How well do first-principles methods describe Rb2AgPS4 (P-1)?

Band gap
- lab: 2.6 eV (298 K, diffuse reflectance)
- calculated, HSEsol: 3.33 eV
- calculated, DFT-r2SCAN: 2.70 eV
- calculated, HSE06+D3: 3.49 eV
- calculated, an optimally tuned hybrid with spin-orbit coupling: 4.53 eV
- calculated, mBEEF: 2.94 eV
- calculated, rev-vdW-DF2: 2.20 eV
- calculated, DFT-HSE06: 3.43 eV
- calculated, r²SCAN+rVV10: 2.68 eV
- calculated, DFT-PBEsol: 2.19 eV